{"formula": "ScZr4Os5", "sg": "C2/m, monoclinic", "xc": "r²SCAN", "bulk modulus [GPa]": 212}
{"formula": "dibismuth triselenide (Bi2Se3)", "sg": "Fddd, orthorhombic", "xc": "r2SCAN+rVV10", "bulk modulus [GPa]": 30, "expt.": "Bi2Se3 (R-3m): bulk modulus = 32.9 GPa (powder, equation-of-state fit)"}
{"formula": "2H-tantalum(IV) telluride", "sg": "P6_3/mmc, hexagonal", "xc": "r2SCAN+rVV10", "bulk modulus [GPa]": 34}
{"formula": "silicon monophosphide (SiP)", "sg": "P-3m1, trigonal", "xc": "r2SCAN+rVV10", "bulk modulus [GPa]": 40}
{"formula": "La3AuIn2", "sg": "P-3m1, trigonal", "xc": "r²SCAN", "bulk modulus [GPa]": 54}
{"formula": "magnesium hydroxide bromide (Mg(OH)Br)", "sg": "P-3m1, trigonal", "xc": "r2SCAN+rVV10", "bulk modulus [GPa]": 34}
{"formula": "LiAlGe2Si5As2", "sg": "C2/m, monoclinic", "xc": "r²SCAN", "bulk modulus [GPa]": 64}
{"formula": "Li6La3Bi3Te4O24", "sg": "I4132", "xc": "r²SCAN", "bulk modulus [GPa]": 115}
{"formula": "iron dioxide (FeO2)", "sg": "C2/m, monoclinic", "xc": "r2SCAN+U", "bulk modulus [GPa]": 70}
{"formula": "tungstia (WO3)", "sg": "I23, cubic", "xc": "r²SCAN", "bulk modulus [GPa]": 43, "expt.": "WO3 (P21/c): bulk modulus = 27 GPa"}
{"formula": "MoSiO4", "sg": "Cc, monoclinic", "xc": "r2SCAN+U", "bulk modulus [GPa]": 209}
{"formula": "ZnAl10O16", "sg": "R3m, rhombohedral", "xc": "r²SCAN", "bulk modulus [GPa]": 212}